Simulation summary

Compound; Space group; System; observed; Functional; Remark; Result
triclinic Bi2ScSbS6; P1; +2.4% uniaxial strain along [001]; -; GGA-PBEsol; -; static dielectric constant 34.3
orthorhombic AlSc2SiGe; Imm2; -; -; GGA-PBEsol; -; bulk modulus 100 GPa
M'-type TaLuO4; -; -; volume = 11.92 Å³/atom (diffraction); r²SCAN; -; volume 12.0 Å³ per atom
trigonal InCu2LaO4; P-3m1; -3% biaxial strain in the (0001) plane; -; r2SCAN+rVV10; -; volume 15.3 Å³ per atom
tetragonal In2Mg6N; P4/mmm; -; -; HSE; -; "elastic constant C44 35.66 GPa; Poisson's ratio (Hill average) 0.263; longitudinal speed of sound in a polycrystal 5.069 km/s; transverse speed of sound in a polycrystal 2.872 km/s; elastic Debye temperature 354.6 K"
Mo2Ag2Cu; I4mm; -; -; HSE12s+SOC; -; volume 15.3 Å³ per atom
CsRbLi2Cl4; Amm2; -; -; HSE; -; "density 2.708 g/cm³; mean distance to the nearest neighbour 2.639 Å; lattice constant a 7.355 Å; lattice constant b 4.197 Å; lattice constant c 14.86 Å; mean distance from Cl to its 2 nearest neighbours 2.395 Å"
tetragonal ZnAu2GeS4; I-4; -; -; HSE; -; formation energy -0.31 eV per atom
Sr2Ca2Mg2AsP3; Cm; +1.5% shear strain between [001] and [010]; -; GGA-PBEsol; -; lowest optical phonon at the zone centre (negative if imaginary) 81.79 cm⁻¹
monoclinic NbMoVS6; Cm; -2% biaxial strain in the (001) plane; -; MGGAC; -; density of states within about 0.2 eV of the Fermi level 0.232 states/eV per atom
monoclinic LuBrI2; P21/m; +0.75% biaxial strain in the (010) plane; -; rVV10; -; theoretical smallest direct gap 2.414 eV
orthorhombic CuC2N3; Cmcm; +2% biaxial strain in the (010) plane, other dimensions held; -; HLE17; -; theoretical smallest direct gap 3.766 eV
cubic Y3MgC; Pm-3m; -; -; MACE-MPA-0 (machine-learned potential); -; formation energy -0.24 eV per atom
monoclinic ZnV; P21/m; -; -; GGA-PBEsol; without LO-TO splitting; highest zone-center phonon 288 cm⁻¹
CaPb4Se2S3; C2/m; -; -; r²SCAN; doubtful: two programs disagree under PBEsol; hole mass (harmonic mean over directions) 0.346 m_e
rhombohedral Sn2CaN2; R-3m; -; -; r2SCAN+rVV10; -; electron effective mass 1.13 electron masses
cubic Ru4CrV3; Im-3m; -; -; r²SCAN; doubtful; bulk modulus 248 GPa
orthorhombic ordered Sr0.5Ca0.5Mg2AlSn; Amm2; -; -; r²SCAN; -; volume 26.0 Å³ per atom
cubic Ag5Sr; F-43m; on the lattice of CaAg5; -; r²SCAN; without LO-TO splitting; highest zone-center phonon 238 cm⁻¹
orthorhombic Sc2SSe2; Immm; +3% biaxial strain in the (001) plane, other dimensions held; -; r²SCAN; -; "energy relative to the unstrained cell 20.58 meV/atom; mean in-plane stress, positive in tension 4.548 GPa"
orthorhombic Al2Mo; Cmmm; -; -; r²SCAN; -; volume 15.0 Å³ per atom
LuHBr2; P63/mmc; -; -; r2SCAN+D3(BJ); -; volume 21.0 Å³ per atom
orthorhombic B5N3PAs; Imm2; at 8 GPa; -; TASK; -; theoretical band gap 0.79 eV
monoclinic ordered In2.5Ga0.5AsBi2; C2; -; -; r2SCAN+SOC; -; formation energy -0.13 eV per atom